First-principles data

Task: estimate the revPBE+D3 result for pyrite-type silicon diarsenide in Pa-3.
Answer: volume 18 A^3/atom
In the lab, it shows a volume of 18.21 Å³/atom (diffraction).

Q: What does DFT-HSE06 give for K2Au2SnS4 in P-1 (remark: it relaxed far from the starting structure)?
A: The unit cell dimension a is 7.928 Å, the length of lattice vector b is 10.060 Å, the cell parameter along the c axis is 10.718 Å, the unit cell angle ∠(b, c) is 57.62 deg, the angle between the a and c axes is 67.20 deg and the unit-cell parameter γ is 54.11 deg.

Q: What does HSEsol give for fersmite (calcium metaniobate) (remark: of the electrons alone, at long wavelengths)?
A: The real part of the refractive index is 2.04 and the birefringence δ is 0.0981.
In the lab, CaNb2O6 (Pbcn) shows a refractive index of 2.1 (fersmite, single crystal, middle principal value).

Q: What does r2SCANh give for Bi3(TeO6)(BO3) in P6_3?
A: The volume is 14 A^3/atom.
In the lab, it shows a volume of 13.97 Å³/atom (293 K, diffraction).

Task: estimate the BEEF-vdW result for orthorhombic LaFeO3 in Pnma.
Answer: ΔEf -2.5 eV/atom
In the lab, LaFeO3 (Pnma) shows a formation enthalpy of -1374 kJ/mol (298 K).

Task: estimate the RPBE result for DyAs in Fm-3m.
Answer: volume 25 A^3/atom
Experimentally, it has a volume of 24.14 Å³/atom (diffraction).

Q: What does BEEF-vdW give for C16 Zr2Ni?
A: The volume is 19 A^3/atom.
Experiment gives it a volume of 18.32 Å³/atom (diffraction).

Task: estimate the B3LYP result for Mo2BC in Cmcm.
Answer: shear modulus (isotropic average) 184 GPa, Young's modulus of a randomly oriented polycrystal 464 GPa, Poisson coefficient ν in the isotropic approximation 0.259, elastic constant C11 545 GPa, elastic constant C12 212 GPa and elastic constant C13 202 GPa
Experiment gives Mo2BC (Cmcm) a Young's modulus of 460 GPa (orthorhombic).

Task: estimate the rev-vdW-DF2 result for CsDyZnTe3 in Cmcm.
Answer: ΔEf -1.1 eV/atom

Q: What does r2SCAN+D3 give for arcanite (potassium sulfate) (remark: without LO-TO splitting)?
A: The highest Γ-point phonon frequency is 1171 1/cm.
As measured, K2SO4 (Pnma) has a highest zone-centre phonon of 1146 cm⁻¹ (powder, Raman).

Q: What does DFT-r2SCAN give for EuB6 in Pm-3m?
A: The elastic constant C66 is 72.8 GPa.

Task: estimate the BEEF-vdW result for monoclinic ZrO2 in P21/c.
Answer: unit cell dimension a 5.198 Å, length of lattice vector b 5.255 Å, cell parameter along the c axis 5.397 Å and angle between the a and c axes 99.35 deg
Experimentally, it has a = 5.147, b = 5.205, c = 5.319 Å (powder XRD, on the paper's own axes).

Q: What does vdW-DF-cx give for Sr2CdGe2OS6 in P-42_1m?
A: The unit cell dimension a is 9.600 Å and the cell parameter along the c axis is 6.170 Å.
Experimentally, it has a = 9.608 Å (tetragonal).

Q: What does MS2 give for tetragonal bismuth oxyiodide in P4/nmm?
A: The volume is 26 A^3/atom.
Experiment gives it a volume of 24.34 Å³/atom (295 K, diffraction).

Task: estimate the AM05 result for CaFe4Sb12 in Im-3.
Answer: unit cell dimension a 9.054 Å
Experiment gives it a = 9.14 Å (powder, 3 K, diffraction).

Q: What does optB86b-vdW give for RbAuI3 in C2/m?
A: The unit cell dimension a is 13.325 Å, the length of lattice vector b is 7.925 Å, the cell parameter along the c axis is 8.563 Å and the angle between the a and c axes is 118.65 deg.
In experiments on RbAuI3 (C2/m), a = 13.447, b = 7.873, c = 8.767 Å (single crystal, 200 K, single-crystal X-ray diffraction, on the paper's own axes).

Task: estimate the PBE+D3 result for M-type hexaferrite SrFe12O19 (remark: D3 may have made this false).
Answer: μ_spin(Fe) 3.54 μB and μ_spin(O) 0.38 μB

Task: estimate the BEEF-vdW result for CsOs2O6 in Fd-3m.
Answer: volume 15 A^3/atom

Q: What does B3LYP give for Ni3Sn4 in C2/m?
A: The ΔEf is -0.1 eV/atom.
Experimentally, it has a formation enthalpy of -0.249 eV/atom (298 K).

Task: estimate the r2SCAN+D3 result for Hf3Ge2 in P4/mbm.
Answer: unit cell dimension a 7.087 Å and cell parameter along the c axis 3.683 Å
When it is measured, a = 7.06, c = 3.72 Å (U3Si2 type).

Q: What does DFT-r2SCAN give for rock-salt CaTe in Fm-3m?
A: The elastic constant C33 is 90.4 GPa, the elastic constant C44 is 20.8 GPa and the elastic constant C66 is 20.8 GPa.

Task: estimate the revPBE result for gamma'-molybdenum monocarbide.
Answer: ΔEf 0.1 eV/atom
Measurements on MoC (phase not stated) find a formation enthalpy of -28.5 kJ/mol (298.15 K).

Task: estimate the B3LYP result for olivine lithium manganese phosphate.
Answer: unit cell dimension a 10.555 Å, length of lattice vector b 6.133 Å and cell parameter along the c axis 4.770 Å
In the lab, it shows a = 10.46, b = 6.1, c = 4.744 Å (diffraction, on the paper's own axes).

Task: estimate the revPBE+D3 result for AlB2-type tantalum diboride in P6/mmm.
Answer: shear modulus (isotropic average) 223 GPa, Young's modulus of a randomly oriented polycrystal 544 GPa, Poisson coefficient ν in the isotropic approximation 0.221, elastic constant C11 651 GPa, elastic constant C12 142 GPa and elastic constant C13 219 GPa
Experiment gives it a shear modulus of 228 GPa (powder) and a Young's modulus of 551 GPa (powder).